Task: estimate the EAM (force field) result for PdPt2Co in R-3m.
Answer: volume 14 Å³/atom

Task: estimate the GGA-PBEsol result for a (101)-oriented film of IrTa (~11 Å thick ({210} of the parent cubic lattice), outermost Ir replaced by Co).
Answer: mean distance to the nearest neighbour 2.565 Å, height between the outermost atoms 8.863 Å and distance from a replaced site to the nearest atom of the rest of the film 2.435 Å

Q: What does HSE give for BiTa3Li12O16 in R3m?
A: The density is 5.951 g/cm³, the mean distance to the nearest neighbour is 1.974 Å, the lattice constant a is 11.95 Å, the lattice constant c is 7.383 Å, the mean distance from Bi to its 6 nearest neighbours is 2.091 Å and the mean distance from Ta to its 6 nearest neighbours is 2.016 Å.

Task: estimate the PET-MAD-S 1.6+D3(BJ) (machine-learned potential) result for a neutral Sc-on-In antisite (site 3 of 3) in ScIn6GaN8 in C2/m (32-atom cell, from the pure elements).
Answer: formation energy -4.3 eV

Task: estimate the GGA-PBEsol result for RbBeF3 in P212121.
Answer: theoretical widest gap near the Fermi level 6.904 eV and theoretical gap between filled and empty levels 6.904 eV

Task: estimate the GGA-PBEsol result for a (101)-oriented film of Al4Rh5Zr (thickness: approx. 9 Å, indexing: ordered cell).
Answer: work function 4.0 eV

Task: estimate the GGA-PBEsol result for Zn2LaAs2 in P-3m1.
Answer: volume 21 Å³/atom

Q: What does vdW-DF give for neutral gallium on the silicon site in Ga3Ba2Si in Fmmm (24-atom host supercell)?
A: The density of states within about 0.4 eV of the Fermi level is 0.505 states/eV per atom.

Q: What does r²SCAN give for a neutral fluorine interstitial in MoV2TiO10 in P4 (28-atom cell, chemical potentials of the pure elements)?
A: The formation energy is -0.5 eV.

Q: What does HSE give for P substituting for N in In4NAs3 in P-4m2 (1 in 4)?
A: The theoretical gap between filled and empty levels is 0.000 eV.

Q: What does HSE give for a (010)-oriented CoAuK2O4 surface in Amm2 (d_slab = 8.8 Å)?
A: The largest spin moment on one atom is 1.743 μB.

Q: What does GGA-PBEsol give for GaCu2AuTe4 in I-42m?
A: The density of states within about 0.4 eV of the Fermi level is 0.515 states/eV per atom.

Q: What does GGA-PBEsol give for a neutral Al-on-Mo antisite in MoAl2 in Cmcm (36-atom cell, Al-rich)?
A: The formation energy is 0.4 eV.

Task: estimate the HSE result for a (110)-oriented Cu4Ni surface in I4/m (d_slab = 7.9 Å).
Answer: density of states within about 0.2 eV of the Fermi level 0.304 states/eV per atom

Task: estimate the r²SCAN result for neutral indium on the arsenic site in In3PAsSb in P-4m2 (24-atom host supercell) (remark: doubtful).
Answer: net spin moment of the cell 0.297 μB and largest spin moment on one atom 0.046 μB

Q: What does GGA-PBEsol give for a (100)-oriented MoFr2OCl5 surface in I4mm (d_slab = 7.3 Å)?
A: The largest spin moment on one atom is 0.442 μB.

In experiments on Ga0.4Al0.6N (alloy, P63mc), the band gap is 5.0 eV (film, 10 K, band-edge photoluminescence peak).
Q: What does LDA give for a (100)-oriented ordered Ga0.4Al0.6N surface in C2/m (d_slab = 9.8 Å)?
A: The theoretical smallest direct gap is 2.421 eV.

Task: estimate the HSE result for the (0001) surface of Mg4PdZn2 in R-3m (21.6 Å film).
Answer: density of states within about 0.2 eV of the Fermi level 0.297 states/eV per atom

Q: What does r2SCAN+D3(BJ) give for a 2D sheet of ordered In0.875Ga0.125Se in R3m (number of layers: 2) (remark: doubtful)?
A: The ionization energy is 5.9 eV.

Q: What does HSE give for a (11-20)-oriented MoNbTi surface in P3m1 (d_slab = 8.9 Å)?
A: The work function is 4.5 eV.

Task: estimate the SG4 result for TaNi7 in P-6m2.
Answer: density of states within about 0.4 eV of the Fermi level 1.450 states/eV per atom

Q: What does GGA-PBEsol give for Zr substituting for Ca in Ca2Zn3InGa4 in C222 (1 in 6)?
A: The density of states within about 0.4 eV of the Fermi level is 0.278 states/eV per atom.

Q: What does r²SCAN give for neutral nitrogen on the carbon site (site 1 of 2) in ReK3C4N4O2 in P-1 (28-atom host supercell) (remark: doubtful: the result may have an error that comes from the set-up or the analysis)?
A: The largest spin moment on one atom is 0.144 μB.

Q: What does r²SCAN give for ScZr2Rh4Zn in R-3m?
A: The theoretical band gap is 0.0 eV.

Task: estimate the PET-OMAD-S (machine-learned potential) result for the (10-10) surface of CaCu2Al in P63/mmc (3.6 Å film).
Answer: surface energy 1.4 J/m2

Q: What does GGA-PBEsol give for a (100)-oriented Sn4CoFe surface in I422 (d_slab = 12.6 Å)?
A: The theoretical band gap is 0.0 eV.

Task: estimate the GGA-PBEsol result for the neutral oxygen vacancy in TiLiNO in Pmmn (32-atom host supercell) (remark: doubtful).
Answer: net spin moment of the cell 0.434 μB and largest spin moment on one atom 0.029 μB

Task: estimate the HISS result for a (11-20) film of YCuP (about 8 Å thick (on the ordered crystal's own axes), with Co for the outermost Cu).
Answer: density of states within about 0.2 eV of the Fermi level 0.222 states/eV per atom, spin polarisation near the Fermi level -30.42 % and largest spin moment on one atom 1.740 μB

Task: estimate the HSE result for a neutral Cl vacancy (1-fold site) in MnGe2Cl6 in C2/m (27-atom cell, from the pure elements) (remark: doubtful: it includes the strain energy of another functional's geometry).
Answer: formation energy 3.8 eV

Q: What does GGA-PBEsol give for a (100)-oriented Ga2CuSc2 surface in P4/mbm (d_slab = 12.9 Å)?
A: The surface energy is 1.7 J/m2.

Task: estimate the HSE result for Fe5PtPd4 in P4/mmm (remark: doubtful: it includes the strain energy of another functional's geometry).
Answer: formation energy -0.4 eV/atom

Q: What does SevenNet-0+D3(BJ) (machine-learned potential) give for a (100)-oriented CsSbF4 surface in C2 (d_slab = 11.3 Å)?
A: The surface energy is 0.2 J/m2.